DFT results

Q: What does PBE+D3(BJ) give for As substituting for S in 2H-TaS2 [P63/mmc] (1 in 16)?
A: The lattice constant a is 3.305 Å, the lattice constant c is 11.99 Å, the mean distance from the doped site to its 3 nearest neighbours is 2.604 Å and the change in volume per atom is -0.086 %.

Task: estimate the PET-OMat-S (machine-learned potential) result for In5GaAs6 [Cm] (remark: without LO-TO splitting).
Answer: highest zone-center phonon frequency 221 cm⁻¹

Q: What does PBE give for monoclinic ordered Mg0.4Zn0.6O [C2/m]?
A: The volume is 10 Å³ per atom.

Task: estimate the PET-OMat-S (machine-learned potential) result for trigonal MnCo2 [P-3m1].
Answer: volume 10 Å³ per atom

Q: What does PBEsol give for the (10-10) wurtzite zinc(II) sulfide surface [P63mc] (film thickness 13.1 Å)?
A: The electron affinity is 3.7 eV.
Experiment gives ZnS (phase not stated) an electron affinity of 4 eV.

Q: What does PBEsol give for trigonal Cs6Cu2SO [P-3m1]?
A: The mean electron effective mass is 0.78 electron masses.

Task: estimate the PBEsol result for a neutral Rb_{i} center in rhombohedral Rb2Zr3OF12 [R-3m] (36-site supercell).
Answer: theoretical widest gap near the Fermi level 5.615 eV and theoretical gap between filled and empty levels 0.000 eV

Task: estimate the PBEsol result for the (001) C54 titanium digermanide surface [Fddd] (film thickness 8.8 Å).
Answer: work function 4.2 eV

Task: estimate the LAK result for tetragonal VHf2NbO8 [I-4].
Answer: net magnetic moment 0.2 μB per atom

Task: estimate the r2SCANh result for zinc-blende indium(III) arsenide.
Answer: theoretical band gap 0.3 eV
When it is measured, the band gap is 0.36 eV.

Task: estimate the revTPSS result for orthorhombic SrCaSi [Pnma].
Answer: theoretical widest gap near the Fermi level 0.449 eV and theoretical gap between filled and empty levels 0.449 eV

Task: estimate the PBEsol result for O substituting for N (site 1 of 2) in β-Si3N4 [P63/m] (6.25% O).
Answer: lattice constant a 7.580 Å, lattice constant c 2.967 Å, mean distance from the doped site to its 3 nearest neighbours 1.803 Å and change in volume per atom 0.658 %

Task: estimate the MACE-MPA-0 (machine-learned potential) result for a (001)-oriented surface of monoclinic sodium metaantimonite (NaSbO2) [C2/c] (film thickness 4.4 Å).
Answer: surface energy 0.3 J/m²

Task: estimate the r2SCAN result for a (001)-oriented surface of monoclinic hafnium(IV) selenide (HfSe2) [P21/c] (film thickness 6.6 Å).
Answer: ionization potential 6.4 eV

Q: What does PBE+D3 give for a Te_{Se} center (site 2 of 4) in triclinic RbKSe3 [P1] (1 in every 18 substituted) (remark: doubtful: it includes the strain energy of another functional's geometry)?
A: The substitution energy is 0.4 eV.

Task: estimate the r2SCAN result for the (010) surface of ZrHfSi2 [P21/m] (5.6 Å film) (remark: doubtful: it includes the strain energy of another functional's geometry).
Answer: surface energy 1.9 J/m²